BiHf$_{2}$SbTi$_{4}$ in P$\bar{1}$ was studied in PBEsol, where its volume equals 19.5 Å³/atom.
CdGe$_{2}$Hg$_{3}$Te$_{8}$ in C2 was studied in HSE06, where its volume equals 35.4 Å³/atom.
When AgCNS (Pnnm) is measured, the volume is 20.16 Å³/atom (diffraction). orthorhombic AgCNS in Pnnm was studied in PBEsol, where its volume equals 19.6 Å³/atom.
Experimentally, GaNi2Zr (Fm-3m) has a volume of 14.21 Å³/atom (diffraction). Heusler GaNi$_{2}$Zr was studied in r²SCAN, where its volume equals 13.9 Å³/atom.
Within r²SCAN, Pb$_{4}$Pd$_{7}$Sn$_{4}$ in Pm is found to have a volume of 21.3 Å³/atom.
Within r²SCAN, IO$_{2}$PbSb in Cmcm is found to have a volume of 22.2 Å³/atom.
Measurements on MgS (Fm-3m) find a volume of 17.61 Å³/atom (diffraction). Within HSEsol, MgS in I$\bar{4}$3m is found to have a volume of 28.1 Å³/atom.
Within PET-MAD-S 1.6 (machine-learned potential), monoclinic Hg6SeSTe4 in Cm, #8 is found to have a volume of 32.8 Å³/atom.
Within r2SCAN+rVV10, Fe$_{2}$MnNi$_{2}$ in R$\bar{3}$m is found to have a volume of 11.8 Å³/atom.
Within mBEEF, Br$_{3}$Cd$_{3}$Sb in Pm$\bar{3}$m is found to have a volume of 28.9 Å³/atom.
Cr$_{16}$MoNb$_{4}$V$_{3}$ in P$\bar{4}$3m was studied in PET-OMat-S (machine-learned potential), where its volume equals 13.4 Å³/atom.
A15 PtTa$_{3}$ was studied in PBEsol, where its volume equals 17.0 Å³/atom.
Within PBEsol, NbRhTaTi in F$\bar{4}$3m is found to have a volume of 15.7 Å³/atom.
Within MEAM (force field), Pd5Ni4 in Immm is found to have a volume of 13.3 Å³/atom.
Within PET-OMat-S (machine-learned potential), TaV3N3 in C2/m is found to have a volume of 10.2 Å³/atom.
LaFeCoB2 in I-4m2 was studied in r2SCAN+rVV10, where its volume equals 13.3 Å³/atom.
Ga6Al4As3NP6 in C2 was studied in r²SCAN, where its volume equals 19.8 Å³/atom.
Cd$_{3}$S$_{2}$Se$_{2}$Te$_{2}$Zn$_{3}$ in Cm was studied in r2SCANh, where its volume equals 26.3 Å³/atom.
O$_{2}$SnV in R$\bar{3}$m was studied in r²SCAN, where its volume equals 13.5 Å³/atom.
SSb$_{2}$Te$_{2}$ in P2/m was studied in HSE06+D3(BJ), where its volume equals 28.0 Å³/atom.
Bi2S2Te in Fmmm was studied in PBEsol, where its volume equals 26.8 Å³/atom.
KO$_{9}$Rb$_{2}$Ta$_{3}$ in P3m1 was studied in MACE-MPA-0 (machine-learned potential), where its volume equals 13.5 Å³/atom.
When Mn (I-43m) is measured, the volume is 12.21 Å³/atom (298 K, diffraction). Within MEAM (force field), Mn in P6$_{3}$/mmc is found to have a volume of 12.5 Å³/atom.
Na$_{2}$S$_{4}$SnZn in I$\bar{4}$2m was studied in HSE06, where its volume equals 25.0 Å³/atom.
Within PBEsol, BrCl$_{5}$MnTl$_{2}$ in I4mm is found to have a volume of 25.0 Å³/atom.
Al$_{2}$Ni$_{2}$Y in I4/mmm was studied in PBEsol, where its volume equals 16.0 Å³/atom.
CuHf$_{4}$Pt in P2/m was studied in MACE-MPA-0 (machine-learned potential), where its volume equals 19.2 Å³/atom.
Within SOGGA, Pd$_{2}$PtW in Fmmm is found to have a volume of 14.6 Å³/atom.
Within HSE06, BaO$_{3}$PtSr in C2/m is found to have a volume of 16.3 Å³/atom.
PbRuSiY in P2$_{1}$/m was studied in HSEsol, where its volume equals 20.2 Å³/atom.
Au2As2SeS in Pc was studied in rev-vdW-DF2, where its volume equals 22.8 Å³/atom.
Within SevenNet-0 (machine-learned potential), BiO$_{2}$Tb$_{2}$ in I4/mmm is found to have a volume of 20.8 Å³/atom.